DFT results

- MgGeP2 (I-42d): r²SCAN elastic constant C33 88.05 GPa, elastic constant C44 51.33 GPa, Poisson's ratio (Hill average) 0.288, longitudinal speed of sound in a polycrystal 6.325 km/s, transverse speed of sound in a polycrystal 3.451 km/s, elastic Debye temperature 409.0 K
- RuMn2C6As6 (P-31m): r²SCAN (remark: without LO-TO splitting) highest zone-center phonon 1131 cm-1
- BNT (Pmm2): HSE computed band gap 4.52 eV [experimental value: Bi0.5Na0.5TiO3 (rhombohedral perovskite, R3c): band gap = 3.3 eV]
- InB3P2Sb2 (C2): r²SCAN lowest optical phonon at the zone centre (negative if imaginary) 98.81 cm⁻¹
- lead(II) metavanadate (C2/m): r²SCAN (remark: without LO-TO splitting) highest zone-center phonon 977 cm-1
- spinel cadmium aluminum oxide: vdW-DF2 formation energy -2.76 eV/atom [experimental value: formation enthalpy = -1917 kJ/mol (298 K, Kubaschewski's thermochemical tables)]
- AgFr2SbBr2Cl4 (I4/mmm): GGA-PBEsol elastic constant C13 19.36 GPa, elastic constant C33 53.20 GPa, elastic constant C44 8.05 GPa, Poisson's ratio (Hill average) 0.340, longitudinal speed of sound in a polycrystal 2.887 km/s, transverse speed of sound in a polycrystal 1.422 km/s
- AlZr (P4/mmm): HSE computed band gap 0.00 eV [experimental value: AlZr (Cmcm): band gap = 0 eV (metallic, no gap)]
- GaInN2 (I-42d), (001) biaxial strain, ε = -1%: r²SCAN strain normal to the (001) plane 1.272 %
- SnCaSeO6 (P312): r²SCANh computed smallest direct gap 4.080 eV
- AgCa2LiCl6 (R3): r²SCAN lattice constant a 6.774 Å, lattice constant c 18.54 Å, density 2.756 g/cm³, mean distance to the nearest neighbour 2.620 Å
- Mo4HfSc (F-43m), under 2.5 GPa: GGA-PBEsol density of states within about 0.2 eV of the Fermi level 0.724 states/eV per atom
- zirconium trisulphide (P21/m), +3% uniaxial deformation along [010]: r²SCAN+D3(BJ) lowest optical phonon at the zone centre (negative if imaginary) 82.28 cm⁻¹
- LiNaSeO4 (I-4): SCAN0 computed band gap 7.39 eV
- Al5GaPAs5 (P3m1): PET-OMAD-S (machine-learned potential) formation energy -0.43 eV/atom
- Cd6Si2N (Fm-3m): DFT-LDA (remark: doubtful: it includes the strain energy of another functional's geometry) formation energy 0.43 eV/atom